MgCd2ZnO4 (space group Amm2) | PBEsol | directional harmonic mean hole mass ⟨1/mh*⟩⁻¹: 0.349 m₀
C1b MnPtSb | PBE | volume: 20 A^3/atom; vs experiment: volume = 19.86 Å³/atom (diffraction)
wurtzite CdTe (space group P6₃mc), neutral Te-site vacancy, 36-atom cell, Cd-rich | PBE | E_form: 1.8 eV
RbLaRu2O6 (space group P4/mmm), neutral O vacancy (site 1 of 3), 30-atom cell | r²SCAN | N(E) within ~0.4 eV of EF: 0.392 states/eV per atom | spin polarization near the Fermi level: -42.63 %
SnSiGe₂ (space group R3m), (112̄0) facet, 8.2 Å film, hydrogen-capped | PBE+D3 | electron affinity: 3.5 eV
HfZr₂N₃ (space group I4/mmm), neutral interstitial H, 30-atom cell, from the pure elements | MACE-MPA-0 (machine-learned potential) | E_form: 0.8 eV
Ga₅AlP₂NAs₃ (space group Pm) | PBEsol | Voigt–Reuss–Hill shear modulus: 45.70 GPa | Young's modulus (Voigt–Reuss–Hill average): 115.6 GPa | highest phonon frequency at q = 0 for the cell used in the calculation: 526.6 cm⁻¹ | mixing energy relative to Ga₅AlP₃As₃ and Ga₅AlN₃As₃ in the Pm structure: 42.33 meV per atom | Poisson's ratio (Hill): 0.265 | Vickers hardness predicted by an empirical model: 6.900 GPa
Sn₂Si₃Ge₅ (space group Cm), Bi substitutional on Si (site 1 of 2), 1 in 9 | r²SCAN | calculated widest gap in the density of states around EF: 0.302 eV | calculated occupied-unoccupied gap: 0.000 eV
HfTa₂Si₆ (space group C222), (001) facet, 13.3 Å film | r²SCAN | E_surf: 2.5 J/m^2
InAlPAs (space group R3m), neutral As antisite on the In site, 28-atom cell | PBE+D3(BJ) | calculated widest gap in the density of states around EF: 0.660 eV | calculated occupied-unoccupied gap: 0.660 eV
rutile IrO₂ | PBEsol | volume: 11 A^3/atom; vs experiment: volume = 10.68 Å³/atom (diffraction)
TiCoNi₂Al₂ (space group Amm2), (010) facet, 8.3 Å film | PBEsol | E_surf: 1.9 J/m^2
Mo (space group Im3̄m), (001) facet, 6.3 Å film | PBE | vacuum work function: 3.8 eV; vs experiment: work function = 4.53 eV (bcc, single crystal, (001) face)
α-Ga2O3 (space group R-3c), (0001) surface, 6.8 Å film | HSE06@PBE | electron affinity: 3.9 eV; vs experiment: Ga2O3 (β): electron affinity = 4 eV (bulk)
Sb2TeSe (space group P3m1) | PBE+D3(BJ) | lattice parameter along the a axis: 4.188 Å | c-axis lattice parameter: 22.69 Å
Al₂PAs (space group P3m1), (112̄0) facet, 9.8 Å film | HSE06@PBE | calculated band gap Eg: 2.4 eV